DFT results

BaAgAs [P6_3/mmc] | r2SCAN+rVV10 | formation energy: -0.9 eV per atom
Li3N [R3m] | r²SCAN | formation energy: -0.4 eV per atom; vs observed: Li3N (P6/mmm): formation enthalpy = -164.6 kJ/mol (298 K)
rock-salt RbBr [Fm-3m] | r2SCAN+rVV10 | formation energy: -2.0 eV per atom; vs observed: formation enthalpy = -2.016 eV/atom (B1, 298 K)
CsNaThF6 [Amm2] | HSE | formation energy: -3.6 eV per atom
YbPdAl2 [Cmcm] | r²SCAN | formation energy: -0.8 eV per atom
Fe2O2BrF [P21/m] | r2SCAN+rVV10 | formation energy: -1.7 eV per atom
AgAuF6 [I4_1/acd] | r2SCAN+rVV10 | formation energy: -1.2 eV per atom
LiBaSb [P6_3/mmc] | HSEsol | formation energy: -1.1 eV per atom
SrGdCoO4 [I4mm] | r2SCAN+U | formation energy: -2.7 eV per atom
TiNb2 [P4/mmm] | GGA-PBE | formation energy: 0.1 eV per atom
Co3Hf2F15 [P2/m] | r2SCAN+U | formation energy: -3.1 eV per atom
MnS2 [P2_1/m] | GGA-PBE | formation energy: -0.6 eV per atom; vs observed: MnS2 (Pa-3): formation enthalpy = -223.9 kJ/mol (298 K)
Eu2Mg [I4/mcm] | GGA-PBE | formation energy: 0.0 eV per atom
Hg3AlI4 [P-1] | r2SCAN+D4 | formation energy: -0.4 eV per atom
Bi8B27O36F9 [P1] | r2SCAN+rVV10 | formation energy: -2.3 eV per atom
MnCoSb2 [P-3m1] | r²SCAN | formation energy: -0.2 eV per atom
cubic perovskite CsCdBr3 | HSEsol | formation energy: -1.4 eV per atom; vs observed: CsCdBr3 (P63/mmc): formation enthalpy = -743 kJ/mol (powder, 298.1 K, solution calorimetry)
ClO2F [Cm] | HSE06+D3 | formation energy: -0.2 eV per atom
Nb7Ga [Im-3m] | GGA-PBE | formation energy: -0.1 eV per atom
Cs2TiSe3 [Cmcm] | GGA-PBE | formation energy: -1.3 eV per atom
Cs2SbCl6 [P-3m1] | r²SCAN | formation energy: -1.6 eV per atom
BaNi2Ru2B4 [P-4] | GGA-PBE | formation energy: -0.2 eV per atom
AgCrTiS4 [Imma] | r²SCAN | formation energy: -1.1 eV per atom
LiBiPd2O4 [P4/nmm] | GGA-PBE | formation energy: -1.0 eV per atom